DFT results

With DFT (PBEsol), we obtain for Ba2RuNbO6 (P4/mmm) (+1% uniaxial strain along [110]) a V/N of 13.1 Å³ per atom.
Calculations on orthorhombic HgTiO₃ (Imma) with DFT (PBEsol) yield a crystal density of 8.680 g/cc, a mean distance to the closest neighbouring atom of 2.015 angstrom, a lattice constant a of 5.542 angstrom, a lattice parameter b of 7.646 angstrom, a c of 5.355 angstrom and a mean Hg-site bond distance (CN = 5) of 2.371 angstrom.
Calculations on Sc2Ti2S7 (C2/m) with DFT (PBEsol) yield a formation energy of -1.46 eV per atom.
Calculations on rhombohedral HfSiC₂ (R3m) (uniaxial [1-100] strain of +1.5%, laterally clamped) with DFT (PBEsol) (remark: doubtful) yield a me* of 0.47 m₀.
Calculations on orthorhombic Ti₂VC₃ (Immm) with TPSS yield a density of states within about 0.2 eV of the Fermi energy of 0.326 states/eV per atom.
With rVV10, we obtain for trigonal GeBi₂Sb₂S₇ (P3m1) a me* of 0.23 m₀.
With PBEsol+D3(BJ), we obtain for hexagonal CdTe (P6₃mc) a V/N of 33.2 Å³ per atom. When CdTe (F-43m) is measured, the volume is 34.01 Å³/atom (diffraction).
With DFT (LDA), we obtain for WSTe (P-3m1) (-2.25% biaxial strain in the (0001) plane, other dimensions held) an E_strained − E_unstrained of 16.76 meV atom⁻¹ and a mean in-plane normal stress in the tension-positive convention of -6.009 GPa.
Calculations on 8H-ZnS (P63mc) (-1.5% uniaxial strain along [0001]) with HSE06@PBE yield a computed minimum vertical band gap of 3.167 eV. When unstrained ZnS (8H, P63mc) is measured, the band gap is 3.83 eV.
With PET-MAD-S 1.6 (machine-learned potential), we obtain for orthorhombic Ru₃Al (Immm) a formation energy of -0.14 eV per atom.
With DFT (r2SCAN), we obtain for monoclinic HgP₄ (P2₁/c) a formation energy of 0.01 eV per atom.
Calculations on a two-dimensional structure of VS₂ (uniaxial ΔL/L0 = -1.5% along the in-plane direction orthogonal to a shortest lattice vector) with DFT (LDA) yield a density of states within about 0.2 eV of the Fermi energy of 0.776 states/eV per atom, a spin polarization P close to the Fermi level of -11.78 % and a largest local magnetic moment (spin contribution) of 0.512 μ_B.
Calculations on monoclinic CoAuAs₂S₂ (P2₁) (+1.5% equibiaxial strain in (010)) with optB88-vdW yield a density of states within about 0.4 eV of the Fermi energy of 0.534 states/eV per atom.
Calculations on hexagonal CuC₆ (P6/mmm) with CHGNet 0.3.0 (machine-learned potential) yield a V/N of 9.1 Å³ per atom.
With DFT (PBE), we obtain for rhombohedral Hg₂BiBr (R-3m) a V/N of 31.3 Å³ per atom.
Calculations on Ba2ScBiO6 (P4/mmm) with SevenNet-l3i5 (machine-learned potential) yield a formation energy of -2.37 eV per atom.
With DFT (PBEsol), we obtain for monoclinic ordered Ge₀.₂₅Si₀.₇₅O₂ (C2/m) (+1% equibiaxial strain in (100)) a lattice constant a of 8.407 angstrom, a lattice parameter b of 5.528 angstrom, a c of 4.298 angstrom, a crystal density of 4.736 g/cc, a mean distance to the closest neighbouring atom of 1.790 angstrom and a minimum first-shell distance around O of 1.773 angstrom.
With DFT (PBE), we obtain for TaNbV2O10 (Pm) (+3.38% shear strain between [010] and [100]) a harmonic average of the effective mass of holes over crystal directions of 2.714 m₀, an E_strained − E_unstrained of 2.053 meV atom⁻¹ and a tangential stress of 1.429 GPa.
Calculations on C5Si (P3m1) (-1.5% biaxial strain in the (0001) plane) with PET-OMat-S (machine-learned potential) yield an E_strained − E_unstrained of 7.249 meV atom⁻¹ and a mean in-plane normal stress in the tension-positive convention of -10.67 GPa.
Calculations on rammelsbergite (NiAs₂) with DFT (PBE) yield a density of states within about 0.2 eV of the Fermi energy of 0.426 states/eV per atom.
Calculations on trigonal Ta₂Nb₃VN₆ (P3m1) (P3m1 ordering, 0% unlike pairs) with PET-OMat-S (machine-learned potential) yield a V/N of 10.7 Å³ per atom.
With PET-OMat-S+D3(BJ) (machine-learned potential), we obtain for Al2O3 (R-3) (+1.6% biaxial strain in the (0001) plane) a V/N of 9.2 Å³ per atom. Experimentally, unstrained Al2O3 (R-3c) has a volume of 8.49 Å³/atom (298 K, diffraction).
With DFT (PBEsol), we obtain for In2Al2PBi3 (Pmm2) (+2.4% biaxial strain in the (010) plane, other dimensions held) an E_strained − E_unstrained of 11.12 meV atom⁻¹ and a mean in-plane normal stress in the tension-positive convention of 2.229 GPa.
Calculations on trigonal K₃S₂O (P3) (+0.8% equibiaxial strain in (0001)) with DFT (PBE) yield an E_strained − E_unstrained of 0.306 meV atom⁻¹ and a mean in-plane normal stress in the tension-positive convention of 0.303 GPa.